Computed values

r²SCAN run on Sc5S7 (space group #12), Ca interstitial (Ca_i) finished: voltage for one added Ca atom = -0.48 V, volume that one added Ca atom takes up = 25.3 Å³, change of the cell's net moment with one Ca atom added = 1.67 μB
r²SCAN run on CsNa3Li12Si4O16 (space group #87), (0 0 1) face finished: surface energy = 0.70 J/m2
r²SCAN run on V6GaSn (space group #200), (1 0 0) face finished: adsorption energy of whole NH3 in r2SCAN = -1.21 eV
r2SCAN, from the Fermi surface run on khatyrkite (CuAl2) finished: mean plasma frequency = 8.58 eV
a hydrogen-like model (on r2SCAN's band mass) run on CuInSnSe4 (space group I-4), interstitial Ag (remark: a hydrogen-like estimate) finished: defect's donor level, below the conduction-band bottom = 0.01 eV, defect's deepest level, from the nearer band edge = 0.01 eV
r2SCAN, against HSE06's band edges run on Cu4Sn7S16 (space group #160), H interstitial (H_i) finished: formation energy of interstitial H⁺ at the valence-band top = 0.42 eV
r²SCAN run on Th3Ni3Sn4 (space group I-43d) finished: formation energy = -0.64 eV/atom
r2SCAN+rVV10 run on K2Si (space group #166) finished: bulk modulus = 13 GPa
r2SCAN+rVV10 run on K2Mg3SiP4 (space group #21) finished: volume = 23.7 Å³/atom
r2SCAN+rVV10 run on La2Zr3O9 (space group #12) finished: density = 5.60 g/cm³, energy above competing phases = 109 meV/atom, cohesive energy = 7.45 eV/atom
r²SCAN run on Gd3Bi2O8 (space group #8) finished: magnetic moment = 0.00 μB/atom
r²SCAN run on SrAl4 (space group #139), (1 0 1) face finished: work function = 2.95 eV [lab value: SrAl4 (body-centred tetragonal, I4/mmm): work function = 3.05 eV (film, (001) face, UPS secondary electron cutoff)]